Simulation summary

We ran r²SCAN on Gd2OS2 in P21/c and found that its 1D u_rms(Gd) at 298 K is 0.077 Å, its 1D u_rms(O) at 298 K is 0.081 Å and its 1D u_rms(S) at 298 K is 0.087 Å.
When SrZn₂P₂ in No. 164 is calculated with r²SCAN (remark: without LO-TO splitting), the highest phonon wavenumber at q = 0 (without LO–TO splitting) is 303 cm^-1. When SrZn2P2 (P-3m1) is measured, the highest zone-centre phonon is 313 cm⁻¹ (film, Raman).
We ran r²SCAN on AgAsS in Pnma (remark: may be too low, without LO-TO splitting) and found that its phonon cut-off frequency ν_max is 394 cm^-1.
We ran r²SCAN on BiPtSbO₆ in No. 163 (temperature: 300 K) and found that its κL is 7.9 W/m·K, its κ_lat without phonon-isotope scattering is 7.9 W/m·K, its phonon thermal conductivity κph in grains of size 100 nm is 5.3 W/m·K, its lattice thermal diffusivity is 3.4 mm²/s, its heat capacity at constant volume (Cv) is 2.36 MJ/(m³ K) and its heat-capacity-weighted anharmonic linewidth (% of frequency) is 0.96.
We ran r²SCAN on YAsO₃ in No. 160 and found that its Fröhlich coupling constant α for electrons is 2.29, its Eb (electron polaron) is 161 meV, its electron polaron effective mass is 1.4 m_e, its Fröhlich α (holes) is 5.25, its stabilisation energy of the hole polaron is 382 meV and its mean LO phonon frequency ωLO is 68 meV.
When Rb₂CrF₅ in No. 62 is calculated with r²SCAN+U, the mean onsite force constant of the rubidium atoms is 42 N/m, the mean onsite force constant of the chromium atoms is 455 N/m and the mean onsite force constant of the fluorine atoms is 113 N/m.
We ran r²SCAN on CuCoHfS4 in Imma (remark: has imaginary modes; without LO-TO splitting) and found that its highest phonon wavenumber at q = 0 (without LO–TO splitting) is 413 cm^-1.
We ran r²SCAN on Ba₃Y(BO₃)₃ in No. 148 and found that its phonon cut-off frequency ν_max is 1326 cm^-1, its frequency of the uppermost LO branch as q → 0 is 1316 cm^-1, its DOS-weighted average phonon frequency ωav is 448 cm^-1, its Debye characteristic temperature from the first moment of the phonon spectrum is 859 K, its maximum phonon gap is 253 cm^-1 and its zero-point vibrational energy is 83.2 meV per atom.